r2SCAN gives intermetallic Mg2In [Pnma] a volume of 22.5 Å³/atom.

r2SCAN+rVV10 gives La3SbTe2 [Immm] a volume of 34.1 Å³/atom.

r2SCAN predicts that the barium zinc americium oxide Ba2ZnAmO6 [Fm-3m] has a volume of 14.5 Å³/atom.

r2SCAN+rVV10 predicts that the lithium scandium bromide LiScBr4 [P2/m] has a volume of 26.5 Å³/atom.

r2SCAN predicts that CsScH2As2O8 [P2_1/c] has a volume of 14.0 Å³/atom. As measured, CsScH2As2O8 (P21/c) has a volume of 13.90 Å³/atom (293 K, diffraction).

r2SCAN predicts that intermetallic Sc2MnZn6 [P-3m1] has a volume of 16.3 Å³/atom.

r2SCAN predicts that intermetallic CaPtGa5 [P4/mmm] has a volume of 18.5 Å³/atom.

r2SCAN predicts that CoInSb [F-43m] has a volume of 19.5 Å³/atom.

r2SCAN+rVV10 gives the cesium uranium telluride Cs2UTe4 [I4/mmm] a volume of 46.5 Å³/atom.

r2SCAN+rVV10 predicts that K2AgPbBr6 [P21/c] has a volume of 31.7 Å³/atom.

r2SCAN predicts that Ti4NbFe [C2/m] has a volume of 15.8 Å³/atom.

r2SCAN+rVV10 gives ordered Rb0.5Li0.5SbSe2 [Cmcm] a volume of 26.9 Å³/atom.

r2SCAN predicts that intermetallic Gd3Mg3HgIn2 [P-62m] has a volume of 25.5 Å³/atom.

r2SCAN gives intermetallic Pt2Cu3Au3 [Immm] a volume of 14.8 Å³/atom.

r2SCAN predicts that ordered TaW0.5Mo0.5 [P4/mmm] has a volume of 16.7 Å³/atom.

r2SCAN predicts that LiTl2PdF6 [I4/mmm] has a volume of 14.4 Å³/atom.

r2SCAN gives La2Ni4Sb3As [P-4m2] a volume of 19.5 Å³/atom.

r2SCAN predicts that CeCr2Si2C [P4/mmm] has a volume of 14.3 Å³/atom. Experiment gives it a volume of 14.20 Å³/atom (diffraction).

r2SCAN predicts that intermetallic CoIr2 [Immm] has a volume of 13.2 Å³/atom.

r2SCAN predicts that CrNb4C2S4 [P2/m] has a volume of 15.0 Å³/atom.

r2SCAN+rVV10 gives PdP2S6 [C2] a volume of 20.8 Å³/atom.

r2SCAN gives intermetallic Ho5Tl3 [I4/mcm] a volume of 28.2 Å³/atom.

r2SCAN+rVV10 gives the lanthanum bismuth telluride La3BiTe2 [Cmmm] a volume of 34.6 Å³/atom.

r2SCAN+rVV10 gives the potassium vanadium sulfide K3VS4 [Pnma] a volume of 26.9 Å³/atom. In experiments on it, the volume is 27.56 Å³/atom (diffraction).